crystal, space group, system, functional, remark, calculated smallest direct gap [eV], observed
rhombohedral Ti2PbSnO6, "R-3, No. 148", -, revPBE, -, 2.148, -
monoclinic ordered Sc0.6In0.4N, "C2/m, No. 12", -, LDA, -, 1.570, -
LaIn2BO6, R32, -, HSE06, -, 2.705, -
type-VIII clathrate Si, -, +3.6% [001] uniaxial strain, HSE06@PBE, -, 1.768, "unstrained Si (Fd-3m): smallest direct gap 3.29 eV (single crystal, 300 K, low-field Schottky-barrier electroreflectance)"
thortveitite-type In2Si2O7, -, "+2.25% biaxial strain in (100), no Poisson relaxation", HSE06@PBE, -, 4.017, -
orthorhombic B8N6PAs, "Pmm2, No. 25", -, PBE0, "doubtful: the step to a band edge, which was taken from another method's bands, may not hold here", 1.811, -
In2AlP3, P3m1, -, HSE06@PBE, -, 2.007, -
Li2CdZnP2, R3m, +2% biaxial strain in the (0001) plane, WC, -, 0.817, -
orthorhombic ordered KCl0.25Br0.75, "Cmmm, No. 65", in the unit cell of Tl4ClBr3, HSE06@PBE, -, 5.076, -
cubic K3LaBr6, "Fm-3m, No. 225", -, HSE06@PBE, -, 4.854, -
tetragonal Sc2GaN3, "I4/mmm, No. 139", -, WC, -, 0.469, -
Cs4SnS4, P-43m, -, PBE, -, 2.168, -
Al2ScInN4, P2/m, -, PBE0, -, 3.891, -
rhombohedral ScYO3, "R3c, No. 161", -1.5% [0001] uniaxial strain, PBE0, -, 6.819, -
trigonal ordered AlAs0.5Sb0.5, "P3m1, No. 156", -, HSE06, -, 0.817, -
rhombohedral SbScSe2Te, "R3m, No. 160", -, HSE06, -, 0.781, -
tetragonal Nb2O5, "I4/mmm, No. 139", at 5 gigapascals, HSE06@PBE, -, 2.985, "Nb2O5 (orthorhombic, Pbam) at ambient pressure: band gap 3.5 eV"
rhombohedral ordered Ga0.5In0.5N, "R3m, No. 160", -, MS2, -, 0.186, "Ga0.5In0.5N (alloy, wurtzite, P63mc): band gap 1.75 eV (film, 295 K, optical absorption)"
SnSiO4, Cmmm, -, HSE06@PBE, -, 3.661, -
LiLaTi2O6, I-42m, at 3 GPa, PBEsol0, -, 4.337, -
trigonal MgCdHgSe3, "P3m1, No. 156", -, HSE06, -, 1.183, -
Al2PAs, R3m, +2.4% biaxial strain in the (0001) plane, r²SCAN, -, 2.272, -
orthorhombic Ga4Al2P5As, "Pmm2, No. 25", -, PBEsol, -, 1.454, -
Ba3GeSe4, Pm-3m, -, PBE, -, 1.263, -